Relaxed structures from a DFT study of Gd on Ge's site in GeO2 (P3121)

They can include metastable forms and reference structures, such as a clean host or a free molecule. Learned potentials proposed many of the starting structures, and made any amorphous part.

A periodic cell (GdGe23O48, charge +1), relaxed in r2SCAN with forces of up to 0.46 eV/Å left:
72
Lattice="-4.9875 -8.6387 0 -9.9751 0 0 0 0 -11.3487" pbc="T T T"
O -4.355 -4.128 -11.192
Ge -6.001 -1.758 -10.927
O -9.095 -4.584 -10.805
O -1.539 -0.457 -10.744
O -6.748 -0.102 -10.24
O -8.749 -7.317 -10.014
O -11.367 -3.172 -9.971
Gd -14.219 -8.53 -9.883
O -4.115 -6.267 -9.929
O -6.032 -2.875 -9.614
Ge -7.708 -8.613 -9.481
Ge -5.035 -4.419 -9.514
Ge -10.181 -4.366 -9.411
O -11.142 -5.836 -9.23
O -3.751 -1.247 -8.895
O -11.825 -8.527 -8.771
O -6.407 -5.33 -8.808
O -8.985 -1.665 -8.849
O -6.384 -8.123 -8.402
O -3.915 -4.051 -8.177
Ge -11.029 -6.996 -7.939
O -9.34 -4.186 -7.877
Ge -6.154 -6.553 -7.574
Ge -3.537 -2.448 -7.585
Ge -8.648 -2.596 -7.433
O -9.419 -7.202 -7.2
O -4.481 -6.955 -7.164
O -1.85 -2.516 -7.089
O -6.965 -2.815 -6.968
O -11.87 -6.448 -6.473
O -4.426 -1.852 -6.186
O -7.049 -6.202 -6.126
O -9.364 -1.796 -6.01
Ge -13.499 -6.38 -5.799
Ge -8.763 -6.392 -5.731
Ge -6.084 -2.082 -5.641
Ge -11.071 -1.917 -5.607
O -9.228 -4.766 -5.207
O -4.109 -4.8 -5.245
O -6.652 -0.484 -5.16
O -1.807 -0.377 -5.142
O -13.67 -7.371 -4.346
O -8.917 -7.396 -4.282
O -6.208 -3.117 -4.216
O -11.242 -2.981 -4.211
Ge -5.126 -4.446 -3.833
Ge -10.128 -4.266 -3.766
Ge -2.851 -0.051 -3.751
Ge -7.64 -0.032 -3.773
O -11.199 -5.607 -3.369
O -6.175 -5.774 -3.346
O -3.895 -1.377 -3.249
O -8.683 -1.318 -3.174
O -4.218 -4.003 -2.37
O -6.824 -8.318 -2.335
O -11.714 -8.198 -2.33
O -9.138 -3.889 -2.32
Ge -6.101 -6.778 -1.908
Ge -11.079 -6.608 -1.935
Ge -3.8 -2.37 -1.787
Ge -8.513 -2.333 -1.749
O -9.427 -6.839 -1.384
O -2.085 -2.63 -1.397
O -4.451 -6.987 -1.261
O -6.923 -2.322 -1.004
O -11.947 -5.789 -0.625
O -6.878 -6.028 -0.498
O -9.504 -1.643 -0.417
O -4.475 -1.402 -0.433
Ge -3.677 -5.722 -0.235
Ge -8.562 -6.166 -0.011
Ge -11.181 -2.106 -0.003

A periodic cell (GdGe53O108, charge +3), relaxed in r2SCAN with forces of up to 0.19 eV/Å left:
162
Lattice="7.4813 -4.3193 -11.3487 0 8.6387 -11.3487 7.4813 4.3193 11.3487" pbc="T T T"
O 7.907 2.487 -17.489
Ge 6.196 2.46 -17.014
O 5.724 4.057 -16.49
O 8.631 5.717 -15.584
O 3.693 5.789 -15.616
Ge 7.189 0.106 -15.15
Ge 4.685 4.437 -15.095
Ge 9.66 4.369 -15.123
O 8.654 3.008 -14.639
O 11.221 7.336 -14.63
O 8.264 0.4 -13.806
O 10.702 4.695 -13.741
O 5.665 4.805 -13.673
Ge 11.404 6.236 -13.264
Ge 8.902 1.958 -13.243
Ge 6.306 6.366 -13.184
O 2.942 5.733 -12.955
O 5.56 1.738 -12.803
O 7.964 6.089 -12.703
O 8.069 2.593 -11.825
O 10.587 6.895 -11.845
O 5.306 6.986 -11.813
Ge 3.663 6.369 -11.52
Ge 6.384 2.347 -11.366
Ge 8.928 6.671 -11.352
O 2.896 8.03 -11.271
O 13.23 8.214 -10.86
O 8.38 8.279 -10.853
O 5.745 3.911 -10.843
O 10.707 3.865 -10.808
O 8.48 -0.594 -10.662
O 6.239 1.193 -10.036
O 3.587 5.577 -9.969
O 8.648 5.624 -9.966
O 1.993 8.472 -10.036
O 11.127 1.178 -9.931
O 13.728 5.658 -9.854
Gd 4.331 9.166 -9.91
Ge 4.698 4.276 -9.477
Ge 12.239 8.621 -9.452
Ge 7.294 -0.074 -9.436
Ge 9.658 4.273 -9.449
Ge 7.509 8.699 -9.41
O 6.278 -1.447 -9.02
O 3.721 2.917 -8.977
O 8.609 2.953 -8.954
O 11.12 7.337 -9
O 6.144 7.611 -8.968
O 5.646 4.838 -8.111
O 8.206 0.358 -7.992
O 10.638 4.692 -8.042
O 3.57 8.924 -7.959
O 13.239 8.962 -8.026
O 8.395 9.051 -7.962
Ge 11.254 6.274 -7.592
Ge 6.266 6.396 -7.62
Ge 6.401 -2.425 -7.549
Ge 3.905 1.908 -7.544
Ge 8.825 1.941 -7.521
O 7.947 6.145 -7.191
O 8.089 -2.596 -7.073
O 12.916 6.042 -7.06
O 5.562 1.724 -7.01
O 10.506 1.712 -7.049
O 2.935 5.766 -6.808
Ge 1.247 5.366 -6.674
O 5.631 -1.632 -6.165
O 13.015 2.649 -6.179
O 3.013 2.677 -6.209
O 5.435 7.029 -6.206
O 10.444 7.007 -6.204
O 10.517 -1.594 -6.086
O 8.025 2.693 -6.135
Ge 3.954 -1.829 -5.681
Ge 1.379 2.307 -5.718
Ge 11.341 2.424 -5.664
Ge 8.768 6.756 -5.743
Ge 8.82 -1.867 -5.642
Ge 6.365 2.452 -5.611
Ge 3.823 6.717 -5.592
O 0.795 4.05 -5.321
O 8.055 8.286 -5.26
O 3.246 -0.274 -5.227
O 8.206 -0.293 -5.154
O 5.634 3.99 -5.157
O 10.763 4.02 -5.212
O 3.155 8.294 -5.195
O 8.6 5.665 -4.363
O 11.191 1.367 -4.253
O 13.547 5.654 -4.297
O 1.241 1.405 -4.23
O 6.205 1.444 -4.165
O 6.184 10.056 -4.203
O 3.691 5.717 -4.131
Ge 2.259 0.012 -3.792
Ge 12.244 0.041 -3.772
Ge 9.716 4.404 -3.844
Ge 7.085 8.594 -3.825
Ge 7.255 0.093 -3.72
Ge 4.73 4.367 -3.687
O 8.75 3.012 -3.36
O 13.764 2.977 -3.436
O 6.06 7.271 -3.284
O 11.163 7.379 -3.323
O 8.636 11.699 -3.286
O 6.151 -1.178 -3.202
O 3.665 3.07 -3.096
O 3.37 0.329 -2.454
O 8.162 8.912 -2.466
O 13.28 0.399 -2.384
O 10.698 4.769 -2.421
O 8.305 0.439 -2.34
O 5.804 4.652 -2.319
Ge 9.04 1.992 -1.959
Ge 13.927 1.974 -1.983
Ge 8.742 10.486 -2.002
Ge 3.979 1.864 -1.872
Ge 6.365 6.263 -1.855
Ge 11.361 6.319 -1.923
O 0.683 1.828 -1.578
O 10.695 1.752 -1.431
O 3.059 5.941 -1.363
O 8.054 6.042 -1.421
O 5.567 10.244 -1.378
O 5.597 1.584 -1.213
O 8.225 2.766 -0.568
O 13.185 2.675 -0.542
O 10.559 6.996 -0.498
O 8.045 11.102 -0.507
O 5.539 6.898 -0.43
O 3.174 2.126 -0.255
Ge 6.589 2.523 -0.066
Ge 1.404 2.195 -0.032
Ge 11.511 2.424 -0.01
Ge 8.89 6.702 -0.014
Ge 6.37 10.955 0.023
Ge 3.868 6.623 0.057
O 5.762 3.954 0.5
O 10.869 3.987 0.494
O 8.215 8.243 0.5
O 0.965 0.615 0.882
O 6.459 1.4 1.35
O 11.276 1.364 1.377
O 8.731 5.618 1.371
Ge 4.737 4.223 1.928
Ge 9.806 4.317 1.863
Ge 7.197 8.559 1.897
O 3.928 2.699 2.403
O 8.754 2.983 2.36
O 6.138 7.231 2.36
O 5.695 4.619 3.346
O 10.743 4.666 3.327
O 8.297 8.781 3.271
Ge 8.979 2.026 3.831
Ge 6.306 6.207 3.788
Ge 3.94 1.837 4.063
O 10.657 1.773 4.259
O 7.983 5.943 4.288
O 5.672 1.789 4.381
O 8.169 2.707 5.242
Ge 6.5 2.483 5.766
O 5.828 4.044 6.202

A periodic cell (GdGe23O48, charge +3), relaxed in HSE06 with forces of up to 0.72 eV/Å left:
72
Lattice="-4.9875 -8.6387 0 -9.9751 0 0 0 0 -11.3487" pbc="T T T"
Ge -8.599 -6.263 -11.338
Ge -1.16 -1.95 -11.346
O -4.121 -4.935 -10.796
O -9.237 -4.723 -10.845
O -1.768 -0.416 -10.797
O -6.479 -0.42 -10.732
O -7.978 -0.204 -10.436
O -13.156 -7.565 -10.129
O -6.162 -3.043 -10.131
O -8.819 -7.355 -9.988
O -11.241 -2.956 -9.924
Ge -5.232 -4.466 -9.58
Ge -7.754 -8.608 -9.453
Ge -10.231 -4.299 -9.488
O -6.284 -5.705 -9.007
O -11.298 -5.523 -8.921
O -3.89 -1.253 -8.887
Gd -6.324 -1.222 -8.486
O -4.398 -3.891 -8.151
O -9.089 -3.83 -8.217
O -6.813 -8.233 -8.035
O -11.872 -8.07 -7.79
Ge -6.121 -6.699 -7.572
Ge -3.638 -2.453 -7.592
Ge -11.214 -6.537 -7.514
O -9.524 -6.78 -7.079
O -4.492 -6.879 -7.043
O -2.079 -2.623 -6.95
O -7.179 -2.655 -6.745
Ge -8.832 -3.232 -6.644
O -4.812 -1.668 -6.509
O -6.996 -5.926 -6.255
O -12.004 -5.752 -6.177
O -9.63 -1.813 -6.092
Ge -8.595 -6.288 -5.735
Ge -3.64 -6.184 -5.687
Ge -1.314 -1.849 -5.578
O -9.199 -4.533 -5.364
Ge -6.142 -1.997 -5.411
O -4.337 -4.671 -5.172
O -1.89 -0.289 -5.159
O -6.678 -0.424 -4.993
O -13.705 -7.24 -4.308
O -8.78 -7.173 -4.269
O -11.406 -2.987 -4.258
O -6.28 -3.092 -4.117
Ge -10.293 -4.227 -3.827
Ge -12.751 -8.553 -3.719
Ge -7.815 -8.533 -3.726
Ge -5.211 -4.413 -3.696
O -11.083 -5.703 -3.472
O -3.8 -1.299 -3.359
O -8.841 -1.204 -3.263
O -6.217 -5.721 -3.202
O -9.194 -3.875 -2.557
O -4.172 -3.946 -2.384
O -6.828 -8.256 -2.336
O -11.751 -8.172 -2.341
Ge -10.988 -6.649 -1.995
Ge -3.559 -2.371 -1.988
Ge -8.698 -2.322 -1.942
Ge -6.118 -6.758 -1.807
O -7.027 -2.569 -1.502
O -9.377 -6.899 -1.42
O -1.939 -2.575 -1.421
O -4.475 -7.107 -1.343
O -11.895 -5.864 -0.733
O -4.429 -1.725 -0.609
O -9.478 -1.811 -0.49
O -6.93 -6.043 -0.441
Ge -6.077 -1.987 -0.226
Ge -13.436 -6.374 -0.15

A periodic cell (GdGe23O48, charge +2, net moment 1 μB), relaxed in HSE06 with forces of up to 0.25 eV/Å left:
72
Lattice="-4.9875 -8.6387 0 -9.9751 0 0 0 0 -11.3487" pbc="T T T"
Ge -8.545 -6.3 -11.326
O -4.197 -4.61 -10.85
O -9.186 -4.785 -10.767
O -6.733 -0.534 -10.833
O -1.705 -0.523 -10.827
O -14.183 -8.217 -10.063
O -8.696 -7.391 -9.989
O -13.43 -7.161 -9.97
O -11.278 -3.125 -9.978
O -6.245 -2.964 -10.015
Ge -5.25 -4.312 -9.492
Ge -2.711 -0.07 -9.479
Ge -10.239 -4.411 -9.443
O -6.193 -5.697 -9.039
O -3.764 -1.354 -8.969
Gd -7.673 -1.201 -9.048
O -11.224 -5.684 -8.853
O -9.121 -3.629 -8.263
O -6.714 -8.264 -8.094
O -4.364 -3.908 -8.052
O -11.708 -8.418 -7.875
Ge -6.089 -6.711 -7.62
Ge -3.687 -2.387 -7.579
Ge -11.151 -6.854 -7.541
O -9.447 -6.882 -7.089
O -4.484 -6.972 -7.032
O -2.067 -2.615 -6.998
O -7.158 -2.63 -6.873
Ge -8.767 -3.271 -6.61
O -6.989 -5.918 -6.325
O -4.561 -1.66 -6.253
O -11.944 -6.075 -6.188
O -9.588 -1.848 -6.08
Ge -13.588 -6.283 -5.679
Ge -8.561 -6.328 -5.745
Ge -6.123 -1.914 -5.58
Ge -1.306 -1.888 -5.624
O -9.167 -4.573 -5.372
O -4.232 -4.729 -5.204
O -1.815 -0.31 -5.163
O -6.744 -0.408 -5.032
O -13.756 -7.301 -4.27
O -8.714 -7.181 -4.262
O -6.262 -3.064 -4.293
O -11.354 -3.009 -4.282
Ge -5.18 -4.337 -3.8
Ge -10.231 -4.203 -3.775
Ge -12.742 -8.58 -3.689
Ge -7.73 -8.539 -3.73
O -11.065 -5.648 -3.384
O -6.203 -5.63 -3.268
O -3.727 -1.263 -3.302
O -8.786 -1.218 -3.114
O -9.101 -3.876 -2.53
O -4.133 -3.916 -2.471
O -6.717 -8.193 -2.374
O -11.712 -8.147 -2.356
Ge -3.506 -2.378 -1.971
Ge -6.079 -6.656 -1.872
Ge -11.005 -6.633 -1.923
Ge -8.52 -2.371 -1.835
O -6.851 -2.654 -1.463
O -1.851 -2.619 -1.477
O -9.387 -6.903 -1.382
O -4.431 -6.904 -1.35
O -11.88 -5.83 -0.631
O -4.318 -1.768 -0.559
O -6.913 -6.003 -0.495
O -9.361 -1.955 -0.348
Ge -3.537 -6.071 -0.137
Ge -5.987 -1.904 -0.14
Ge -11.082 -2.063 -0.004

A periodic cell (GdGe23O48, charge +1), relaxed in HSE06 with forces of up to 0.12 eV/Å left:
72
Lattice="-4.9875 -8.6387 0 -9.9751 0 0 0 0 -11.3487" pbc="T T T"
Ge -8.5 -6.227 -11.345
Ge -11.063 -2.078 -11.265
O -12.932 -8.339 -10.905
O -9.129 -4.733 -10.753
O -6.571 -0.127 -10.761
O -1.431 -0.494 -10.578
O -5.881 -3.2 -10.363
O -4.198 -5.908 -10.189
O -8.643 -7.364 -10.032
O -11.326 -3.24 -10.001
Ge -5.117 -4.494 -9.514
Ge -7.642 -8.625 -9.438
Ge -10.241 -4.481 -9.422
O -11.211 -5.875 -9.061
O -8.844 -1.793 -8.962
O -3.726 -1.216 -8.896
Gd -14.012 -8.367 -8.788
O -6.449 -5.335 -8.766
O -4.071 -3.924 -8.252
O -6.506 -8.043 -8.188
O -9.406 -4.218 -7.905
O -12.148 -8.158 -7.849
Ge -11.211 -6.774 -7.553
Ge -3.643 -2.375 -7.591
Ge -6.286 -6.449 -7.451
Ge -8.695 -2.674 -7.505
O -9.574 -7.029 -6.973
O -4.588 -6.712 -7.041
O -2.008 -2.514 -7.042
O -7.063 -2.827 -6.926
O -11.983 -5.816 -6.276
O -4.578 -1.791 -6.26
O -9.508 -1.676 -6.273
O -7.125 -6.022 -6.042
Ge -3.592 -6.118 -5.668
Ge -6.197 -1.992 -5.669
Ge -1.162 -1.844 -5.678
Ge -8.805 -6.245 -5.631
O -9.29 -4.637 -5.207
O -6.734 -0.422 -5.155
O -1.794 -0.289 -5.211
O -4.266 -4.626 -5.102
O -13.697 -7.266 -4.375
O -11.25 -2.858 -4.266
O -8.842 -7.266 -4.22
O -6.279 -2.95 -4.211
Ge -12.683 -8.559 -3.801
Ge -7.742 -8.549 -3.8
Ge -10.213 -4.169 -3.815
Ge -5.231 -4.226 -3.699
O -11.189 -5.521 -3.339
O -3.726 -1.268 -3.327
O -6.214 -5.57 -3.214
O -8.791 -1.136 -3.22
O -9.158 -3.817 -2.479
O -6.743 -8.184 -2.418
O -11.663 -8.102 -2.449
O -4.29 -3.785 -2.289
Ge -10.926 -6.593 -2.009
Ge -6.063 -6.678 -1.896
Ge -8.612 -2.271 -1.915
Ge -3.623 -2.224 -1.884
O -4.395 -6.979 -1.484
O -9.314 -6.816 -1.425
O -6.956 -2.373 -1.409
O -2.015 -2.518 -1.316
O -11.827 -5.893 -0.657
O -4.454 -1.421 -0.566
O -6.826 -6.062 -0.451
O -9.455 -1.825 -0.476
Ge -13.295 -6.628 -0.187
Ge -6.076 -1.791 -0.045

A periodic cell (GdGe23O48, net moment 1 μB), relaxed in HSE06 with forces of up to 0.35 eV/Å left:
72
Lattice="-4.9875 -8.6387 0 -9.9751 0 0 0 0 -11.3487" pbc="T T T"
Ge -11.046 -2.09 -11.288
O -4.343 -4.416 -11.004
O -6.598 -0.27 -11.025
O -9.201 -4.783 -10.774
O -1.595 -0.52 -10.766
O -4.202 -6.962 -10.135
O -8.647 -7.377 -10.006
O -11.32 -3.231 -9.995
O -6.226 -2.772 -9.988
Gd -8.16 -0.055 -9.594
Ge -7.599 -8.637 -9.456
Ge -5.262 -4.149 -9.538
Ge -10.24 -4.464 -9.418
O -11.214 -5.853 -8.942
O -6.329 -5.395 -8.939
O -3.663 -1.243 -8.884
O -9.201 -1.682 -8.773
O -4.215 -3.863 -8.167
O -6.593 -8.109 -8.142
O -11.551 -8.32 -7.868
O -9.359 -4.234 -7.921
Ge -6.049 -6.537 -7.658
Ge -3.616 -2.357 -7.554
Ge -10.947 -6.661 -7.431
Ge -8.769 -2.646 -7.45
O -4.381 -6.821 -7.176
O -7.057 -2.696 -7.065
O -9.32 -6.936 -6.959
O -2.014 -2.658 -6.958
O -6.843 -5.994 -6.193
O -4.56 -1.702 -6.247
O -11.902 -6.071 -6.119
O -9.452 -1.989 -5.981
Ge -3.616 -6.254 -5.707
Ge -6.194 -1.982 -5.732
Ge -8.46 -6.231 -5.606
Ge -11.13 -2.041 -5.575
O -4.218 -4.714 -5.196
O -6.848 -0.448 -5.215
O -1.692 -0.448 -5.151
O -9.165 -4.737 -5.079
O -13.814 -7.374 -4.397
O -8.642 -7.319 -4.266
O -6.242 -2.987 -4.316
O -11.3 -3.102 -4.205
Ge -5.215 -4.291 -3.821
Ge -7.791 -0.005 -3.806
Ge -2.666 -0.015 -3.777
Ge -10.184 -4.342 -3.709
O -6.314 -5.558 -3.356
O -3.664 -1.343 -3.301
O -11.2 -5.657 -3.235
O -8.8 -1.277 -3.182
O -11.779 -8.205 -2.457
O -4.183 -3.91 -2.471
O -6.672 -8.212 -2.412
O -9.182 -3.901 -2.352
Ge -6.135 -6.62 -1.983
Ge -3.511 -2.404 -1.926
Ge -11.172 -6.701 -1.837
Ge -8.541 -2.368 -1.842
O -4.457 -6.678 -1.58
O -6.875 -2.576 -1.415
O -1.872 -2.643 -1.385
O -9.528 -6.955 -1.332
O -6.993 -6.011 -0.598
O -4.328 -1.682 -0.579
O -12.035 -5.953 -0.52
O -9.371 -1.794 -0.393
Ge -3.767 -6.001 -0.12
Ge -5.992 -1.811 -0.099
Ge -8.602 -6.301 -0.019

A periodic cell (GdGe23O48, charge -1), relaxed in HSE06 with forces of up to 0.14 eV/Å left:
72
Lattice="-4.9875 -8.6387 0 -9.9751 0 0 0 0 -11.3487" pbc="T T T"
Ge -11.033 -2.118 -11.262
O -6.628 -0.242 -11.139
O -4.381 -4.441 -11.012
O -1.598 -0.54 -10.775
O -9.217 -4.791 -10.738
O -4.153 -6.969 -10.064
O -8.63 -7.378 -10.009
O -11.332 -3.268 -9.984
O -6.223 -2.737 -10.016
Ge -5.284 -4.122 -9.549
Gd -7.968 -0.013 -9.467
Ge -2.595 0 -9.461
Ge -10.268 -4.513 -9.367
O -11.214 -5.893 -8.906
O -6.346 -5.369 -8.935
O -3.636 -1.265 -8.914
O -9.158 -1.677 -8.845
O -4.234 -3.846 -8.177
O -6.591 -8.095 -8.145
O -9.362 -4.204 -7.903
O -11.626 -8.394 -7.793
Ge -6.05 -6.518 -7.655
Ge -3.617 -2.349 -7.562
Ge -8.764 -2.611 -7.491
Ge -11.016 -6.86 -7.434
O -4.398 -6.795 -7.157
O -7.065 -2.715 -7.051
O -9.339 -6.96 -6.976
O -2.009 -2.634 -6.976
O -6.871 -5.992 -6.199
O -4.547 -1.708 -6.243
O -11.874 -6.046 -6.126
O -9.456 -1.925 -6.032
Ge -6.2 -1.947 -5.755
Ge -13.544 -6.253 -5.714
Ge -8.501 -6.235 -5.65
Ge -11.12 -2.029 -5.589
O -4.199 -4.715 -5.202
O -1.699 -0.444 -5.152
O -9.16 -4.733 -5.08
O -6.792 -0.443 -5.128
O -13.805 -7.363 -4.389
O -8.646 -7.3 -4.275
O -6.232 -2.987 -4.348
O -11.28 -3.096 -4.227
Ge -12.783 -8.637 -3.786
Ge -7.666 -8.636 -3.787
Ge -5.2 -4.276 -3.845
Ge -10.19 -4.359 -3.724
O -6.285 -5.542 -3.34
O -3.65 -1.34 -3.303
O -11.219 -5.651 -3.221
O -8.813 -1.275 -3.179
O -4.168 -3.904 -2.491
O -11.778 -8.193 -2.445
O -6.691 -8.189 -2.419
O -9.187 -3.92 -2.368
Ge -6.129 -6.609 -1.977
Ge -8.553 -2.385 -1.855
Ge -3.502 -2.403 -1.926
Ge -11.187 -6.691 -1.815
O -4.467 -6.722 -1.527
O -6.882 -2.598 -1.446
O -1.874 -2.647 -1.372
O -9.533 -6.927 -1.329
O -6.996 -6.005 -0.591
O -4.342 -1.678 -0.601
O -12.052 -5.921 -0.519
O -9.378 -1.844 -0.408
Ge -3.773 -6.032 -0.071
Ge -6.019 -1.778 -0.144
Ge -8.605 -6.289 -0.007

A periodic cell (GdGe23O48, net moment 1 μB), relaxed in HSE06:
72
Lattice="-4.9875 -8.6387 0 -9.9751 0 0 0 0 -11.3487" pbc="T T T"
Ge -11.031 -2.093 -11.286
O -6.586 -0.252 -11.085
O -4.362 -4.421 -11.004
O -9.187 -4.775 -10.759
O -1.571 -0.521 -10.755
O -4.174 -6.962 -10.102
O -8.644 -7.376 -10.006
O -11.322 -3.242 -10.006
O -6.213 -2.74 -9.997
Gd -8.167 -0.116 -9.679
Ge -5.275 -4.132 -9.538
Ge -2.609 0.001 -9.459
Ge -10.239 -4.466 -9.409
O -11.214 -5.86 -8.954
O -6.348 -5.377 -8.942
O -3.659 -1.249 -8.893
O -9.194 -1.723 -8.786
O -4.224 -3.857 -8.167
O -6.596 -8.102 -8.146
O -11.614 -8.32 -7.903
O -9.382 -4.246 -7.895
Ge -6.066 -6.524 -7.662
Ge -3.618 -2.355 -7.555
Ge -10.983 -6.678 -7.442
Ge -8.772 -2.662 -7.438
O -4.407 -6.8 -7.165
O -7.061 -2.721 -7.051
O -2.014 -2.647 -6.962
O -9.363 -6.968 -6.95
O -6.88 -5.99 -6.204
O -4.565 -1.703 -6.248
O -11.92 -6.074 -6.125
O -9.457 -1.958 -5.993
Ge -3.632 -6.244 -5.704
Ge -6.197 -1.988 -5.728
Ge -8.493 -6.236 -5.617
Ge -11.132 -2.027 -5.577
O -4.221 -4.7 -5.189
O -6.855 -0.451 -5.227
O -1.701 -0.435 -5.157
O -9.174 -4.733 -5.081
O -13.815 -7.363 -4.388
O -8.654 -7.311 -4.262
O -6.242 -2.982 -4.303
O -11.292 -3.087 -4.208
Ge -12.772 -8.634 -3.813
Ge -5.208 -4.282 -3.808
Ge -2.677 -0.007 -3.782
Ge -10.182 -4.331 -3.706
O -6.292 -5.559 -3.342
O -3.656 -1.351 -3.313
O -11.206 -5.636 -3.226
O -8.789 -1.265 -3.176
O -11.748 -8.196 -2.483
O -4.167 -3.911 -2.463
O -6.688 -8.21 -2.411
O -9.176 -3.89 -2.352
Ge -6.13 -6.627 -1.975
Ge -3.487 -2.403 -1.934
Ge -11.171 -6.69 -1.836
Ge -8.523 -2.361 -1.843
O -4.46 -6.718 -1.544
O -6.857 -2.582 -1.423
O -1.846 -2.63 -1.396
O -9.526 -6.934 -1.33
O -6.985 -6.015 -0.588
O -4.3 -1.678 -0.586
O -12.042 -5.938 -0.527
O -9.351 -1.788 -0.384
Ge -3.767 -6.002 -0.101
Ge -5.97 -1.79 -0.122
Ge -8.597 -6.294 -0.014

A periodic cell (GdGe23O48, charge +2, net moment 1 μB), relaxed in DD-RSH-CAM with forces of up to 0.43 eV/Å left:
72
Lattice="-4.9875 -8.6387 0 -9.9751 0 0 0 0 -11.3487" pbc="T T T"
Ge -8.556 -6.313 -11.325
O -4.196 -4.647 -10.834
O -6.743 -0.592 -10.837
O -1.684 -0.58 -10.778
O -9.176 -4.834 -10.717
O -14.145 -8.191 -10.06
O -8.649 -7.42 -10.025
O -13.384 -7.174 -10.04
O -11.217 -3.152 -9.999
O -6.214 -2.971 -10.033
Ge -5.226 -4.298 -9.502
Ge -2.683 -0.068 -9.478
Ge -10.221 -4.424 -9.428
O -6.148 -5.658 -9.019
Gd -7.633 -1.176 -9.022
O -3.724 -1.314 -8.927
O -11.186 -5.675 -8.814
O -9.149 -3.673 -8.238
O -6.707 -8.203 -8.129
O -4.354 -3.851 -8.096
O -11.706 -8.367 -7.882
Ge -6.092 -6.679 -7.633
Ge -3.697 -2.361 -7.573
Ge -11.159 -6.825 -7.521
O -9.496 -6.877 -7.024
O -4.525 -6.934 -7.007
O -2.117 -2.584 -6.955
O -7.202 -2.631 -6.838
Ge -8.783 -3.292 -6.609
O -7.028 -5.928 -6.369
O -4.624 -1.685 -6.291
O -11.989 -6.082 -6.204
O -9.63 -1.911 -6.081
Ge -13.603 -6.291 -5.678
Ge -8.558 -6.327 -5.744
Ge -6.148 -1.943 -5.584
Ge -1.317 -1.91 -5.607
O -9.16 -4.587 -5.363
O -4.241 -4.771 -5.171
O -1.813 -0.359 -5.121
O -6.765 -0.467 -5.015
O -13.724 -7.328 -4.309
O -8.644 -7.178 -4.28
O -6.22 -3.08 -4.311
O -11.327 -3.042 -4.299
Ge -5.161 -4.331 -3.792
Ge -10.214 -4.213 -3.786
Ge -12.73 -8.58 -3.701
Ge -7.71 -8.534 -3.726
O -10.999 -5.653 -3.385
O -3.689 -1.23 -3.26
O -6.165 -5.597 -3.232
O -8.745 -1.193 -3.088
O -9.1 -3.828 -2.578
O -4.12 -3.867 -2.505
O -11.712 -8.1 -2.405
O -6.719 -8.142 -2.396
Ge -3.514 -2.359 -1.964
Ge -11.014 -6.618 -1.938
Ge -6.093 -6.636 -1.871
Ge -8.53 -2.363 -1.85
O -6.892 -2.656 -1.445
O -1.893 -2.594 -1.436
O -9.434 -6.868 -1.348
O -4.477 -6.871 -1.329
O -11.93 -5.838 -0.693
O -4.362 -1.805 -0.582
O -6.956 -6.023 -0.522
O -9.395 -1.979 -0.399
Ge -6.004 -1.941 -0.152
Ge -3.549 -6.078 -0.149
Ge -11.078 -2.085 0

A periodic cell (GdGe23O48, charge +1), relaxed in DD-RSH-CAM with forces of up to 0.21 eV/Å left:
72
Lattice="-4.9875 -8.6387 0 -9.9751 0 0 0 0 -11.3487" pbc="T T T"
Ge -11.074 -2.08 -11.251
O -12.968 -8.329 -10.897
O -6.641 -0.151 -10.783
O -9.135 -4.804 -10.731
O -1.419 -0.536 -10.525
O -5.839 -3.166 -10.378
O -4.187 -5.839 -10.238
O -8.585 -7.393 -10.066
O -11.254 -3.249 -10.009
Ge -5.097 -4.463 -9.543
Ge -7.599 -8.609 -9.417
Ge -10.219 -4.496 -9.423
O -11.187 -5.853 -9.025
O -8.803 -1.776 -8.914
Gd -13.996 -8.359 -8.772
O -6.386 -5.302 -8.769
O -3.651 -1.175 -8.834
O -4.066 -3.867 -8.314
O -6.476 -7.979 -8.218
O -9.398 -4.197 -7.931
O -12.153 -8.099 -7.821
Ge -3.645 -2.369 -7.592
Ge -11.221 -6.733 -7.532
Ge -6.253 -6.41 -7.476
Ge -8.707 -2.683 -7.49
O -4.592 -6.674 -7.023
O -2.057 -2.537 -6.987
O -9.614 -6.994 -6.946
O -7.117 -2.842 -6.867
O -12.011 -5.802 -6.282
O -4.63 -1.839 -6.304
O -9.561 -1.729 -6.291
O -7.145 -6.035 -6.111
Ge -3.592 -6.122 -5.667
Ge -6.207 -2.025 -5.664
Ge -1.179 -1.891 -5.664
Ge -8.785 -6.258 -5.643
O -9.29 -4.688 -5.19
O -1.788 -0.357 -5.184
O -4.257 -4.668 -5.059
O -6.749 -0.486 -5.142
O -13.641 -7.288 -4.416
O -8.774 -7.281 -4.26
O -11.214 -2.906 -4.28
O -6.23 -2.968 -4.224
Ge -12.667 -8.57 -3.818
Ge -7.713 -8.553 -3.806
Ge -10.196 -4.2 -3.822
Ge -5.206 -4.223 -3.688
O -11.142 -5.527 -3.304
O -3.678 -1.242 -3.295
O -6.162 -5.551 -3.186
O -8.757 -1.117 -3.2
O -11.658 -8.088 -2.497
O -6.728 -8.141 -2.457
O -9.161 -3.78 -2.52
O -4.296 -3.731 -2.307
Ge -10.934 -6.614 -2.005
Ge -6.062 -6.667 -1.901
Ge -8.638 -2.263 -1.929
Ge -3.661 -2.19 -1.871
O -4.423 -6.96 -1.454
O -9.348 -6.815 -1.405
O -7.024 -2.38 -1.371
O -2.109 -2.487 -1.222
O -11.856 -5.965 -0.675
O -4.556 -1.391 -0.627
O -6.865 -6.083 -0.493
O -9.517 -1.839 -0.531
Ge -13.318 -6.642 -0.185
Ge -6.124 -1.792 -0.055
Ge -8.506 -6.26 -0.008
